First-principles data

At the LAK level, GeSi5C6 (P3m1, trigonal) shows a calculated Eg^dir of 3.996 eV. According to HSE06@PBE, AlBiO3 (R-3, rhombohedral) has a calculated Eg^dir of 4.502 eV. At the optB88-vdW level, Sr2HfSnO6 (C2/m, monoclinic) (P = 3 GPa) shows a calculated Eg^dir of 4.088 eV. According to HSE06@PBE, In3Al3P4As2 (Cm, monoclinic) (+1.6% (010) biaxial strain, out-of-plane dimension fixed) has a calculated Eg^dir of 1.900 eV. At the HSEsol level, ordered Hf0.5Zr0.25Ti0.25S2 (P-42m, tetragonal) (P = 5 GPa) shows a calculated Eg^dir of 1.374 eV. According to DFT (PBE), Li8GeO6 (R-3, rhombohedral) (using the Li8SnO6 cell parameters) has a calculated Eg^dir of 3.668 eV. When unstrained V2O5 (Pmmn) is measured, the smallest direct gap is 2.3 eV (powder, diffuse reflectance). At the DFT (PBE) level, V2O5 (vanadium(V) oxide) (Cm, monoclinic) (using the Ta2O5 cell parameters) shows a calculated Eg^dir of 1.569 eV. At the DFT (PBE) level, RbCuTe (P4/nmm) (+1% biaxial strain in the (001) plane) shows a calculated Eg^dir of 0.528 eV. At the vdW-DF2 level, AlNbO4 (aluminum niobate) (P-4m2, tetragonal) shows a calculated Eg^dir of 2.184 eV. At the HSE06@PBE level, BiSbSeTe2 (R3m, rhombohedral) (P = 3 GPa) (remark: doubtful: the gap is so narrow that the bands may be crossed or inverted) shows a calculated Eg^dir of 0.039 eV. According to HSE06@PBE, a nanosheet of HfSTe has a calculated Eg^dir of 1.365 eV. At the HSE06@PBE level, Y2GeO5 (yttrium oxyorthogermanate) (C2/c, monoclinic) (+2.4% biaxial strain parallel to (100)) shows a calculated Eg^dir of 5.857 eV. At the GLLB-SC level, WMo3Se2Te6 (P-6m2) (+3.38% shear strain between [11-20] and [1-100]) shows a calculated Eg^dir of 0.660 eV. At the GW (G0W0 from PBE) level, TiSiO4 (titanium orthosilicate) (Cmmm, orthorhombic) (using the SnSiO4 cell parameters) shows a calculated Eg^dir of 2.631 eV. According to DFT (r2SCAN), ZrSnS4 (Imma, orthorhombic) has a calculated Eg^dir of 0.630 eV. According to PBE+D2, Na2HCl (R-3m, rhombohedral) has a calculated Eg^dir of 4.289 eV.